Simulation summary

Task: estimate the DFT-LDA result for IrNi3Si8 (space group P4/mmm).
Answer: V/N 13.3 Å^3/atom

Task: estimate the PET-OMat-S+D3(BJ) (machine-learned potential) result for CdAlInTe4 (space group I-4).
Answer: V/N 33.0 Å^3/atom

As measured, Mn (I-43m) has a volume of 12.20 Å³/atom (diffraction).
Q: What does GGA-PBE give for Mn (space group Im-3m)?
A: The V/N is 10.9 Å^3/atom.

Q: What does AM05 give for Cu2ClF (space group P4/mmm)?
A: The V/N is 13.6 Å^3/atom.

Q: What does GGA-PBEsol give for Ga5As4Sb (space group Cm) (+3% uniaxial strain along [010])?
A: The V/N is 24.1 Å^3/atom.

Task: estimate the GGA-PBEsol result for rock-salt CsBr (space group Fm-3m).
Answer: V/N 46.4 Å^3/atom

As measured, TiCo3 (Pm-3m) has a volume of 11.80 Å³/atom (diffraction).
Task: estimate the EAM (force field) result for L12 TiCo3 (space group Pm-3m).
Answer: V/N 12.6 Å^3/atom

Task: estimate the SevenNet-0 (machine-learned potential) result for Mn2Co3Pt (space group Cmmm).
Answer: V/N 12.1 Å^3/atom

Q: What does PBE+D3(BJ) give for Rb5PH2 (space group P4/mmm)?
A: The V/N is 36.6 Å^3/atom.

Q: What does DFT-LDA give for PbTiN2 (space group R-3m)?
A: The V/N is 12.3 Å^3/atom.

Task: estimate the GGA-PBEsol result for InAlN2 (space group P3m1).
Answer: V/N 12.9 Å^3/atom

Q: What does GGA-PBEsol give for In3AlAs4 (space group R3m)?
A: The V/N is 26.8 Å^3/atom.

Q: What does GGA-PBE give for TiBrCl (space group P4/nmm)?
A: The V/N is 22.6 Å^3/atom.

As measured, TaSi2 (P6422) has a volume of 14.47 Å³/atom (diffraction).
Task: estimate the r²SCAN result for TaSi2 (space group I4/mmm).
Answer: V/N 14.5 Å^3/atom

Task: estimate the GGA-PBE result for KRbSeBr6 (space group P42/mmc).
Answer: V/N 34.7 Å^3/atom

Q: What does GGA-PBEsol give for Pb2HfNbO6 (space group P4/mmm)?
A: The V/N is 13.5 Å^3/atom.